DFT results

formula	space group	system	theory	remark	calculated energy band gap [eV]	expt.
monoclinic Zr2PbGeS6Se2	Cm, No. 8	+0.5% biaxial strain in the (100) plane	HISS	-	1.37	-
C15 NbCr2	-	-1.2% uniaxial strain along [110]	DFT-HSE06	-	0.00	-
LaReSi2	Cmcm	on the lattice of LaMnSi2	HSE12s	-	0.00	-
monoclinic ordered Hf0.25Ti0.25Zr0.5S1.5Se0.5	Cm, No. 8	-	DD-r2SCANH	-	1.21	-
hexagonal MgGeO2	P63mc, No. 186	-	DSH	-	2.98	-
orthorhombic Ga3NP2	Imm2, No. 44	+1.6% biaxial strain in the (001) plane	AM05	-	0.36	-
monoclinic Ba2ReH7	Cm, No. 8	+1.6% biaxial strain in the (001) plane	DFT-HSE06	-	2.48	-
rhombohedral LaScAsTe	R3m, No. 160	-	vdW-DF-C09	-	0.00	-
NiSiS3	C2/m	-	DFT-HSE06	-	2.52	-
Cu3Au-type MnNi3	-	+1.6% biaxial strain in the (001) plane	rSCAN	-	0.00	unstrained MnNi3 (ordered fcc, Pm-3m): band gap 0 eV (metallic, no gap)
triclinic As2OSeS	P1, No. 1	-	DFT (LDA)	-	0.66	-
trigonal ordered Hg0.125Zn0.875S0.75Te0.25	P3m1, No. 156	+3% biaxial strain in the (0001) plane, other dimensions held	GW (G0W0@r2SCAN)	-	1.17	-
monoclinic B3PAsSb	Cm, No. 8	-	DD-RSH-CAM	-	1.28	-
monoclinic Ag2CdGeSe2Te2	C2, No. 5	+1% uniaxial strain along [010], other dimensions held	M06-SX	-	0.83	-
CsKAuBi	Ama2	-	evGW0@PBEsol	-	1.55	-
HfZrSi2O8	I-4	-1.2% biaxial strain in the (001) plane	DFT-HSE06	-	6.18	-
Cs2PbZn2Se4	C2/m	on the lattice of Cs2PbZn2S4	BLYP	-	1.33	-
trigonal BaBeSbH	P3m1, No. 156	on the lattice of SrBeSbH	DFT (LDA)	-	1.33	-
rhombohedral La2CoNiO6	R-3, No. 148	+2.4% shear strain between [11-20] and [1-100]	HISS	doubtful: the k-points may have missed a band edge, or a crossing of bands	2.40	-
orthorhombic La3Bi2Se	Immm, No. 71	on the lattice of La3Bi2Te	r2SCAN+SOC	-	0.00	-
trigonal Se	P3121	+1.5% biaxial strain in the (0001) plane	DFT (LDA)	doubtful: it relaxed to a cell whose proportions differ from the given one's by over 8%	0.34	unstrained Se (P3121): band gap 1.89 eV (300 K)
rhombohedral cesium iodate (CsIO3)	R3m, No. 160	on the lattice of RbIO3	mBJ	-	3.77	unstrained CsIO3 (R3m): band gap 4.2 eV (powder)
Y3PdZn2	P-3m1	-	PBEsol+DMFT	-	0.00	-
monoclinic ordered CsLiCdSe1.5S0.5	C2, No. 5	-	HISS+SOC	-	3.04	-